Computed values

hexagonal Mg₂LaCuP₃ in P6₃/mmc by r2SCAN -> density of states within about 0.4 eV of the Fermi level 0.367 states/eV per atom
MgHgSiGeP4 in I-4 by PBEsol -> hole mass (harmonic mean over directions) 0.259 m_e, shear modulus (Hill average) 35.45 GPa, Young's modulus (Hill average) 92.05 GPa, elastic constant C11 111.4 GPa, elastic constant C12 58.98 GPa, elastic constant C13 61.46 GPa
tetragonal Li₂BaS₂ in I4/mmm by SCAN+rVV10 -> energy of formation -1.92 eV/atom
tetragonal CaLaPd in I4mm by MACE-MPA-0 (machine-learned potential) (remark: without LO-TO splitting) -> top optical phonon 152 cm-1
orthorhombic Rb₂PdF₂Br₂ in Pmm2 by HSE06 -> theoretical band gap 2.73 eV
CuAl in P42/mmc by EAM (force field) -> volume 14.5 Å³/atom; vs lab value: CuAl (C2/m): volume 14.03 Å³/atom (diffraction)
orthorhombic AlGa₃Si₂O₁₀ in Pnn2 by PBEsol -> energy of formation -2.45 eV/atom
tetragonal TiRuCu₂ in P4/mmm by r2SCAN -> theoretical band gap 0.00 eV
rhombohedral Ga₇AlAs₇P in R3m by HSE06 -> theoretical band gap 1.59 eV
rhombohedral CaLaZr₂O₆ in R32 by SevenNet-l3i5 (machine-learned potential) -> energy of formation -3.18 eV/atom
monoclinic Co₂Al₅ in C2/m by LDA -> density of states within about 0.2 eV of the Fermi level 0.373 states/eV per atom
LaPdAl in P-6m2 by r2SCAN -> volume 23.7 Å³/atom
tetragonal TiSiC₂ in P4̄m2 by PBEsol (remark: without LO-TO splitting) -> top optical phonon 760 cm-1
Zn4Sn3GeN8 in P1, at 10 GPa by HSE06 -> lowest optical phonon at the zone centre (negative if imaginary) 104.4 cm⁻¹
orthorhombic MgRuAl in Pmmm by r2SCAN-L -> net moment 0.09 μB/atom
rhombohedral GaAlB₃N₅ in R3m, pressurized to 5 GPa by HSE06 -> lowest optical phonon at the zone centre (negative if imaginary) 128.6 cm⁻¹
MgHg3ZnTe5 in R3m, -2.4% uniaxial strain along [11-20] by HISS -> theoretical smallest direct gap 0.785 eV, energy relative to the unstrained cell 3.037 meV/atom, uniaxial stress, positive in tension -1.221 GPa
Sr2AlTaO6 in Fm-3m, on the lattice of Ba2AlTaO6 by SG4 -> theoretical smallest direct gap 3.541 eV
Ti6NbMoGe4 in C2/m by PET-OMat-S (machine-learned potential) (remark: without LO-TO splitting) -> top optical phonon 306 cm-1
orthorhombic CdTa₂O₆ in Imm2 by PBEsol (remark: doubtful) -> mean electron mass 0.55 m_e
tetragonal Ba₂ZrS₂Se₂ in I4/mmm by PBEsol0 -> theoretical band gap 1.79 eV
tetragonal Zr₂TaSi₂ in P4/mbm by PBEsol -> volume 17.2 Å³/atom
SrCaAuSb in F-43m by r2SCAN -> volume 28.6 Å³/atom
La2CuAl in Pmm2 by PBEsol -> bulk modulus 52 GPa